Calculations on Cu1 Li1 Mn2 P2 in P-4m2 with r²SCAN yield a maximum atomic magnetic moment μ_max of 3.75 μ_B, a magnetization of 0.00 T and a ferromagnetic stabilization energy relative to the lowest competing magnetic order of -469.9 meV per magnetic atom.
Calculations on Fe1 O6 Pd1 Pt2 in Cmmm with r2SCAN+U yield a maximum atomic magnetic moment μ_max of 3.54 μ_B, a magnetization of 0.00 T and a ferromagnetic stabilization energy relative to the lowest competing magnetic order of -5 meV per magnetic atom.
With r²SCAN, we obtain for CuCd2Mn3O8 in P-1 a maximum atomic magnetic moment μ_max of 3.28 μ_B, a magnetization of 0.72 T and a ferromagnetic stabilization energy relative to the lowest competing magnetic order of -28 meV per magnetic atom.
Calculations on LiNi2O4 in Imma with r²SCAN yield a maximum atomic magnetic moment μ_max of 0.82 μ_B, a magnetization of 0.18 T and a ferromagnetic stabilization energy relative to the lowest competing magnetic order of 3 meV per magnetic atom.
With r²SCAN, we obtain for Be3 Co1 in Pm-3m a maximum atomic magnetic moment μ_max of 1.17 μ_B, a magnetization of 0.00 T, a magnitude of the spin polarisation P at the Fermi energy of 0.0 % and a ferromagnetic stabilization energy relative to the lowest competing magnetic order of -72 meV per magnetic atom.
With HSE, we obtain for Cs2 O6 Pa1 U1 in Fm-3m a maximum atomic magnetic moment μ_max of 0.91 μ_B, a magnetization of 0.07 T and a ferromagnetic stabilization energy relative to the lowest competing magnetic order of 0.0 meV per magnetic atom.
With GGA-PBE, we obtain for K2 Mn1 S2 in Ibam a maximum atomic magnetic moment μ_max of 3.76 μ_B, a magnetization of 0.00 T and a ferromagnetic stabilization energy relative to the lowest competing magnetic order of -319 meV per magnetic atom. Measurements on it find an ordered moment of 2.279 μB (orthorhombic K2 Mn1 S2 type, single crystal, for Mn, 4 K, single-crystal neutron diffraction).
Calculations on CaMn4Zn4Ge4 in Imm2 with r²SCAN yield a maximum atomic magnetic moment μ_max of 3.46 μ_B, a magnetization of 0.00 T, a magnitude of the spin polarisation P at the Fermi energy of 0.0 % and a ferromagnetic stabilization energy relative to the lowest competing magnetic order of -8 meV per magnetic atom.
Calculations on I3 Mn1 Rb1 in P63/mmc with r2SCAN+U yield a maximum atomic magnetic moment μ_max of 4.61 μ_B, a magnetization of 0.00 T and a ferromagnetic stabilization energy relative to the lowest competing magnetic order of -20 meV per magnetic atom.
Calculations on LaGdO3 in P3m1 with r2SCAN+rVV10 yield a maximum atomic magnetic moment μ_max of 6.84 μ_B, a magnetization of 0.00 T and a ferromagnetic stabilization energy relative to the lowest competing magnetic order of -1 meV per magnetic atom.
Calculations on Li4 Mn3 Ni3 O10 in P-1 with r2SCAN+rVV10 yield a maximum atomic magnetic moment μ_max of 3.14 μ_B, a magnetization of 0.00 T and a ferromagnetic stabilization energy relative to the lowest competing magnetic order of -33 meV per magnetic atom.
Calculations on Li2FeSiO4 in P-42m with r2SCAN+U yield a maximum atomic magnetic moment μ_max of 3.34 μ_B, a magnetization of 0.00 T and a ferromagnetic stabilization energy relative to the lowest competing magnetic order of -4 meV per magnetic atom.